{"compound": "NaSrLaTeO6", "space_group": "F-43m", "method": "SevenNet-0 (machine-learned potential)", "formation energy [eV per atom]": -2.21}
{"compound": "CsRbZrF6", "space_group": "P-3m1, No. 164", "system": "ordered P-3m1 structure with 0% unlike-atom pairs", "method": "DFT-PBEsol", "energy relative to the P3m1 order [meV/atom]": -2.418}
{"compound": "MnGa2PbO6", "space_group": "R-3, No. 148", "system": "external pressure of 3 GPa", "method": "DFT-r2SCAN", "magnetic moment [μB per atom]": 0.30}
{"compound": "ordered Sc0.5Al0.5N", "space_group": "P4/mmm, No. 123", "system": "biaxial ε∥ = +2%, (001) plane", "method": "DFT-PBE", "remark": "without LO-TO splitting", "highest zone-center phonon [cm⁻¹]": 630}
{"compound": "RuRhCo6", "space_group": "Pmm2", "system": "+3.6% shear strain between [010] and [001]", "method": "DFT-PBEsol", "magnetic moment [μB per atom]": 1.10}
{"compound": "Ba2ScTaO6", "space_group": "P4/mmm, No. 123", "system": "biaxial ε∥ = -2.4%, (001) plane", "expt.": "unstrained Ba2ScTaO6 (Fm-3m): band gap = 4.66 eV (powder, diffuse reflectance)", "method": "HSE06+D3(BJ)-ATM", "computed band gap [eV]": 2.39}
{"compound": "CrFePtAu", "space_group": "Pmm2, No. 25", "method": "rSCAN", "density of states within about 0.4 eV of the Fermi level [states/eV per atom]": 0.571, "largest spin moment on one atom [μB]": 3.600}
{"compound": "ordered AlSe0.5S0.5", "space_group": "R3m, No. 160", "method": "r2SCAN+D3(BJ)", "density [g/cm³]": 2.951, "mean distance to the nearest neighbour [Å]": 2.373, "lattice constant a [Å]": 3.647, "mean distance from the Al site to its 4 nearest neighbours [Å]": 2.423}